[r²SCAN+D3(BJ)] TaTi2Se6 [C2/m, No. 12]: calculated electronic band gap = 0.0 eV
[r2SCAN meta-GGA] Mn3Co2PtNi2 [Fmm2, No. 42] (remark: doubtful: it relaxed to a cell whose proportions differ from the given one's by over 8%): bulk modulus K = 151 GPa
[r2SCAN meta-GGA] Hg3Zn3Se5Te [P3m1, No. 156]: C33 = 102.7 GPa, C44 = 15.36 GPa, Poisson's ratio (Voigt–Reuss–Hill average) = 0.344, longitudinal sound velocity vl (polycrystalline) = 3.386 km/s, transverse wave speed cT in a polycrystalline solid = 1.650 km/s, elastic Debye temperature θD = 183.8 K
[PBEsol+DMFT] Ti4CoZn3 [P4/mmm]: max. long-lived d moment (PM state) = 0.431 Bohr magnetons, maximum instantaneous local moment of a d shell = 1.748 Bohr magnetons, quasiparticle mass renormalisation = 1.391
[DFT-LDA] ScPS4 [P-1]: calculated electronic band gap = 1.5 eV
[DFT (PBEsol)] CoAgAl5 [R3m, No. 160], cell parameters taken from CoCuAl5: near-Fermi-level density of states (DOS, window half-width ≈ 0.2 eV) = 0.435 states/eV per atom, spin polarization around the Fermi energy = -12.76 %, largest single-site spin moment (m_max) = 0.474 Bohr magnetons
[PET-OMat-S+D3(BJ) (machine-learned potential)] Ca4Sn2S3O5 [Pm, No. 6], +0.5% isotropic strain within the (001) plane: cell volume per atom = 17 A^3/atom
[DFT (PBEsol)] SrMnSb2 [P4/nmm, No. 129], biaxially strained by +1.5% in the (001) plane, cell otherwise fixed: largest single-site spin moment (m_max) = 3.595 Bohr magnetons, energy difference ΔE with respect to the unstrained lattice = 4.352 meV per atom, avg. in-plane stress (+ = tension) = 1.749 GPa [experiment: unstrained SrMnSb2 (orthorhombic Pnma): ordered moment = 3.8 μB (for Mn, neutron diffraction)]
[rMS-RPBEl] RuFeP4 [P2/m, No. 10]: electron effective mass m* = 1.06 mₑ
[PET-OMat-S (machine-learned potential)] YSc4Ir5 [P4/mmm, No. 123]: cell volume per atom = 17 A^3/atom
[PBEsol+SOC] Sc2Ir2Zn [Immm, No. 71]: calculated electronic band gap = 0.0 eV
[LDA (VWN)] LaAg2Si2 [I4/mmm, No. 139]: near-Fermi-level density of states (DOS, window half-width ≈ 0.2 eV) = 0.268 states/eV per atom
[DFT-LDA] IrMn [P4/mmm, No. 123], biaxially strained by +1.5% in the (001) plane, cell otherwise fixed: near-Fermi-level density of states (DOS, window half-width ≈ 0.4 eV) = 1.006 states/eV per atom, largest single-site spin moment (m_max) = 1.763 Bohr magnetons, magneto-crystalline anisotropy energy per atom (positive values indicate an easy axis) = 0.366 meV per atom, magneto-crystalline anisotropy energy (MAE) per volume (positive values favour an easy axis) = 4.647 MJ/m³, mL (most magnetic element) = 0.048 Bohr magnetons, energy difference ΔE with respect to the unstrained lattice = 11.57 meV per atom
[r2SCAN meta-GGA] Ba2AsH [P4/nmm, No. 129]: C13 = 14.46 GPa, C33 = 92.14 GPa, C44 = 13.68 GPa, Poisson's ratio (Voigt–Reuss–Hill average) = 0.276, longitudinal sound velocity vl (polycrystalline) = 3.449 km/s, transverse wave speed cT in a polycrystalline solid = 1.919 km/s
[HSE06 hybrid DFT] NpSn3 [Pm-3m, No. 221]: cell volume per atom = 26 A^3/atom [experiment: volume = 24.77 Å³/atom (diffraction)]
[PET-OMat-S (machine-learned potential)] ZnHgSeTe [Pmm2]: cell volume per atom = 30 A^3/atom
[MACE-MPA-0 (machine-learned potential)] RuPt2AgAl4 [R-3m, No. 166] (remark: without LO-TO splitting): ω_max(Γ) = 282 cm^-1
[PET-MAD-S 1.6 (machine-learned potential)] Na2SiS3 [C2/m, No. 12]: lowest zone-center optical phonon frequency (negative if imaginary) = -25.36 cm^-1
[HSE06+D3(BJ)] V5S4Se6 [P3m1, No. 156]: near-Fermi-level density of states (DOS, window half-width ≈ 0.4 eV) = 0.435 states/eV per atom
[HSE06 hybrid DFT] BaB2PbO6 [R-3, No. 148]: cell volume per atom = 14 A^3/atom
[MGGAC] Ni2CuIn2 [P-3m1, No. 164], +1.5% isotropic strain within the (0001) plane: near-Fermi-level density of states (DOS, window half-width ≈ 0.2 eV) = 0.554 states/eV per atom
[r2SCAN meta-GGA] TaRh2 [C2/m, No. 12]: ΔHf = -0.6 eV per atom
[HSE06 hybrid DFT] FeMnO3 [P21/m, No. 11], at a pressure of 12 GPa (remark: doubtful: the k-points may have missed a band edge, or a crossing of bands): calculated electronic band gap = 0.8 eV
[MS2] SrGaSiH [P3m1, No. 156], biaxially strained by +2.4% in the (10-10) plane, cell otherwise fixed (remark: doubtful): directional harmonic mean hole mass ⟨1/mh*⟩⁻¹ = 0.211 mₑ